Calculated properties

Formula; Symmetry; Functional; Result; observed
Fe-Cu compound Fe₃Cu; I4/mmm; PBEsol; mean atomic volume 11.2 Å3/atom; -
LaNiB2; Amm2; AM05+U; mean atomic volume 15.0 Å3/atom; -
ClH₂LuO₂; P2₁/m; r²SCAN; lowest zone-center optical phonon frequency (negative if imaginary) 101.0 cm^-1; -
rock-salt SnSb; Fm-3m; PBEsol; mean atomic volume 28.2 Å3/atom; volume = 28.79 Å³/atom (diffraction)
AcCsSeTe; R3m; PBEsol; compression modulus 28 GPa; -
YAuCuSi2; I-4m2; r2SCAN-L; DOS near EF (about ±0.2 eV) 0.208 states/eV per atom; -
Ag₂GeSTe₂; Cmc2₁; MACE-MPA-0 (machine-learned potential); "isotropic aggregate VS 1.318 km/s; Debye temperature derived from elastic moduli 144.2 K"; -
yttrium gold aluminum silicide Y₃AuAl₃Si₂; P6̄2m; r²SCAN; formation energy -0.76 eV per atom; -